Computed values

Within DFT (PBEsol), CuLuNiZn [No. 160] is found to have an electronic DOS in a window of about ±0.2 eV centered on the Fermi energy of 0.517 states/eV per atom, a mean Fermi velocity ⟨v$_{F}$⟩ of 5.706 10⁵ m/s, a Voigt–Reuss–Hill shear modulus of 40.37 GPa, a Hill Young's modulus E$_{H}$ of 106.1 GPa, a C$_{11}$ of 192.0 GPa and a C$_{12}$ of 90.71 GPa.
Within DFT (PBEsol), F$_{2}$O$_{3}$Sr$_{2}$Zr [No. 129] (on the lattice of Sr2TiO3F2) is found to have a computed minimum direct band gap of 4.327 eV.
cubic perovskite CsCaCl3 [Pm-3m] was studied in HSE06 hybrid DFT, where its mass density equals 2.874 g/cm³, its mean distance to the closest neighbouring atom equals 2.948 angstrom, its length of lattice vector a equals 5.444 angstrom and its mean distance between the calcium site and the 6 closest atoms equals 2.722 angstrom. As measured, it has a density of 2.9 g/cm³ and a = 5.399 Å (cubic perovskite, 260 K, neutron powder diffraction).
Within r2SCAN meta-GGA, CsSr2F5 [I4/mmm] is found to have a mean atomic volume of 20 A^3/atom.